Formula; Symmetry; Case; Method; Calculated smallest direct gap [eV]; observed
tetragonal Ca₂CdSnF₈; P4mm, No. 99; -; PBE+D3(BJ); 3.214; -
wurtzite AlSb; P63mc; -2.4% biaxial strain in the (0001) plane; HSE06@PBE; 1.888; unstrained AlSb (zincblende, F-43m): smallest direct gap = 2.2 eV (300 K)
orthorhombic YF₃; Pnma, No. 62; +4.5% biaxial strain parallel to (001), zero out-of-plane strain; HSE06@PBE; 9.338; -
monoclinic Ta₂O₅; C2/m, No. 12; relaxed from C2; DFT-LDA; 2.035; Ta2O5 (Amm2): band gap = 4.0 eV (powder, diffuse reflectance)
Mg2CdZn3O6; Cm; -; HSE06@PBE; 2.803; -
B2Nb2SO7; Cm; -3% biaxial strain in the (010) plane, other dimensions held; DFT (PBE); 1.230; -
SbNb2VO10; Pm; -; HSE06 hybrid DFT; 2.212; -
Al5P3As2; R3m; +3% biaxial strain in the (0001) plane; PBE+D3(BJ); 1.792; -
corundum-type Ga₂O₃; -; +2.4% strain applied along the [0001] axis; HSE06@PBE; 3.940; unstrained Ga2O3 (α (corundum), R-3c): smallest direct gap = 5.3 eV
monoclinic ZrTiO₄; P2/c, No. 13; under biaxial strain of +2.4% in the (001) plane; HSE06 hybrid DFT; 4.111; unstrained ZrTiO4 (alloy, Pbcn): band gap = 3.65 eV (diffuse reflectance at room temperature)
cubic Cu₃TaSe₄; P-43m, No. 215; -; PBEsol0; 3.519; -
InGa3O6; Cm; -; r²SCAN+rVV10; 1.874; In0.5Ga1.5O3 (alloy, monoclinic beta-Ga2O3 type (dominant), C2/m): band gap = 4.55 eV (film)
orthorhombic Ga₂B₂N₃As; Pmm2, No. 25; P = 8 GPa; HSE06@PBE; 1.921; -
AlGa3O6; Pm; -; HSE06@PBE; 3.934; Al0.5Ga1.5O3 (alloy, monoclinic beta, C2/m): band gap = 5.15 eV (film, XPS energy loss onset)
rutile-type SiO₂; -; [100], [001] shear strain component = +2.4%; DFT (PBE); 5.502; unstrained SiO2 (P42/mnm): optical gap = 8.75 eV (single crystal, 290 K, optical absorption threshold)
Zn2Hg2Se3Te; Pm; at 6 GPa; vdW-DF2; 0.153; -